Within PBEsol, Ge1 Ni1 Ti1 (Pnma) (at p = 3 GPa) is found to have a mean atomic volume of 13 Å³/atom.
Within rev-vdW-DF2, Mo3 Se1 Te7 W1 (P3m1) (-3% axial strain in the [11-20] direction) is found to have a mean atomic volume of 24 Å³/atom.
Within PBE, C1 Hf1 N2 Zr2 (P3m1) (ε_biax = -2% in the (11-20) plane) is found to have a mean atomic volume of 12 Å³/atom.
Cr1 O6 W1 (P4/mmm) (at p = 6 GPa) was studied in PET-OMat-S (machine-learned potential), where its mean atomic volume equals 13 Å³/atom.
Fe1 La2 O6 Sc1 (R-3) was studied in CHGNet 0.3.0 (machine-learned potential), where its mean atomic volume equals 13 Å³/atom.
InGaSe2 (P63mc) was studied in rev-vdW-DF2, where its mean atomic volume equals 27 Å³/atom.
CrMn2Se3 (C2/m) was studied in PBEsol, where its mean atomic volume equals 17 Å³/atom.
Within LDA, zircon-type BNbO₄ is found to have a mean atomic volume of 9 Å³/atom. In the lab, BNbO4 (I41/amd) shows a volume of 8.81 Å³/atom (diffraction).
hexagonal gallium(III) phosphide (+2.4% axial strain in the [11-20] direction) was studied in vdW-DF-C09, where its mean atomic volume equals 21 Å³/atom. As measured, unstrained GaP (F-43m) has a volume of 20.24 Å³/atom (diffraction).
Within SevenNet-0+D3(BJ) (machine-learned potential), trisodium arsenide (Fm-3m) (-0.5% axial strain in the [110] direction) is found to have a mean atomic volume of 21 Å³/atom. In experiments on unstrained Na3As (P63/mmc), the volume is 25.17 Å³/atom (diffraction).
Within PW91, SnSi2 (I41/amd) is found to have a mean atomic volume of 20 Å³/atom.
N3 Ti2 Zr1 (Immm) (ε_biax = -3% in the (001) plane) was studied in PBE, where its mean atomic volume equals 10 Å³/atom.